| Crystal | Symmetry | Functional | Volume [Å3/atom] | observed |
|---|---|---|---|---|
| CuMoO₄ | C2/c | r2SCAN+U | 16.6 | CuMoO4 (P-1): volume 11.13 Å³/atom (diffraction) |
| Sc₆Si | Cmcm | DFT (r2SCAN) | 23.5 | - |
| Gd₃O₄ | Pnma | DFT (r2SCAN) | 14.6 | - |
| BaZnAl₂S₅ | Pna2₁ | DFT (r2SCAN) | 24.1 | - |
| AlGe5 | P63/mmc | DFT (r2SCAN) | 23.4 | - |
| Gd₂Ni₂O₅ | Pnnm | r2SCAN+U | 12.1 | - |
| Sc₃Co₂Pd₄Sn₃ | I4/mmm | DFT (r2SCAN) | 16.7 | - |
| Pt₃CTe | P2₁ | r2SCAN+rVV10 | 17.5 | - |
| InAlTe₂ | I4/mcm | r2SCAN+rVV10 | 30.3 | - |
| InReS₃ | P-1 | r2SCAN+rVV10 | 21.6 | - |
| SrMn2Co2AlGe2Si | P4mm | DFT (r2SCAN) | 15.7 | - |
| SrMn₂PtTe₆ | P-3m1 | DFT (r2SCAN) | 29.0 | - |
| Mn₁₃Pd₇As | Imm2 | DFT (r2SCAN) | 14.8 | - |
| MnNi₃Al₂ | P4/mmm | DFT (r2SCAN) | 11.9 | - |
| pyrite FeS₂ | - | DFT (r2SCAN) | 13.1 | volume 13.24 Å³/atom (diffraction) |
| defect chalcopyrite HgGa2Se4 | I-4 | r2SCAN+rVV10 | 25.5 | - |